Computed values

r2SCAN run on (010)-oriented ZrNb₂CN₂ surface in #71, 9.0 Å thick film (remark: doubtful: the k-mesh, or the interpolation on it, may be too coarse) finished: WF = 2.73 eV
PBEsol run on (101)-oriented Ta₂Co surface in #140, 3.8 Å thick film finished: WF = 4.21 eV
PBEsol run on CoPtGeSi in P21, (001) surface, 16.5 Å film finished: WF = 5.13 eV
PBEsol run on (010)-oriented Fe₅CoNi₂ surface in #35, 3.8 Å thick film finished: WF = 4.89 eV
LDA run on (112̄0)-oriented TiAlN₂ surface in #156, 9.5 Å thick film finished: WF = 3.40 eV
PBEsol run on (010)-oriented PdCuSn₂ surface in #58, 10.6 Å thick film finished: WF = 4.37 eV
WC run on (101)-oriented CoNiSi₄ surface in #123, 12.3 Å thick film finished: WF = 4.89 eV
PBE run on ScVC2 in R-3m, (11-20) surface, 9.2 Å film finished: WF = 3.49 eV
PBE run on (112̄0)-oriented ordered Ta₀.₅Nb₀.₅C surface in #187, 7.3 Å thick film finished: WF = 4.10 eV
PBE run on W2MoSi6, (100) film, about 12 Å thick ({112} on the underlying tetragonal axes), with Ge for the outermost Si finished: WF = 4.58 eV
PBE run on (112̄0)-oriented TaAl surface in #166, 8.8 Å thick film finished: WF = 3.77 eV
PBEsol run on (001)-oriented TaNb₂C₃ surface in #71, 9.5 Å thick film finished: WF = 3.75 eV
PBE run on (110)-oriented CoNiCu surface in #107, 8.8 Å thick film finished: WF = 4.67 eV
PBEsol run on (001)-oriented tetragonal WSi₂ surface, 3.9 Å thick film finished: WF = 4.53 eV [observed: WSi2 (I4/mmm): work function = 4.62 eV]
PBE run on (110)-oriented NaCl-type HfC surface, 8.1 Å thick film finished: WF = 3.68 eV [observed: HfC (Fm-3m): work function = 4.63 eV]
r2SCAN+SOC run on (010)-oriented ZrPtGe₂ surface in #31, 12.4 Å thick film finished: WF = 3.78 eV
PBEsol run on (001)-oriented MnP-type NiGe surface, 5.7 Å thick film finished: WF = 4.39 eV
PBEsol run on WMo2 in Fmmm, (001) surface, 6.7 Å film finished: WF = 4.72 eV
PBE run on NiTe₂, slab cut parallel to the (101̄0) plane, thickness ~10 Å, Cl replacing the outermost Te atoms finished: WF = 5.48 eV
PBEsol run on (110)-oriented CsCl-type FeCo surface, 5.9 Å thick film finished: WF = 5.01 eV
PBEsol run on MnAuZn2 in P4/mmm, (110) surface, 7.8 Å film finished: WF = 4.66 eV
PBEsol run on (111)-oriented L12 NbZn₃ surface, 6.8 Å thick film finished: WF = 4.18 eV
PBEsol run on CoPd, slab cut parallel to the (001) plane, ~9 Å thick ({311} of the parent cubic lattice), outermost Pd replaced by Rh finished: WF = 4.87 eV
r2SCAN run on (110)-oriented CoNiAl₂ surface in #123, 7.9 Å thick film finished: WF = 4.88 eV
PBEsol run on hexagonal Pd2Ge in P-62m, (10-10) surface, 11.6 Å film finished: WF = 4.80 eV
PBE+D3(BJ) run on (001)-oriented Sr₂CuO₄ surface in #139, 12.1 Å thick film finished: WF = 3.83 eV
rSCAN run on TaTe2 in P63/mmc, sheet, 3 layers finished: WF = 5.15 eV
BLYP run on (010)-oriented ordered Ge₀.₅Si₀.₅P surface in #8, 5.2 Å thick film finished: WF = 4.76 eV
LDA run on TaAsCl in #160, 2D sheet, 2 monolayers (remark: doubtful) finished: WF = 5.23 eV
PBE run on WSiC2 in P3m1, (11-20) surface, 4.6 Å film finished: WF = 4.43 eV
RPBE run on (111)-oriented K surface in #229, 12.2 Å thick film (remark: doubtful: the k-mesh, or the interpolation on it, may be too coarse) finished: WF = 2.00 eV [observed: K (bcc, Im-3m): work function = 2.3 eV (polycrystal, photoelectric)]
PBEsol run on (100)-oriented ZrTa₂C₃ surface in #11, 5.5 Å thick film finished: WF = 3.60 eV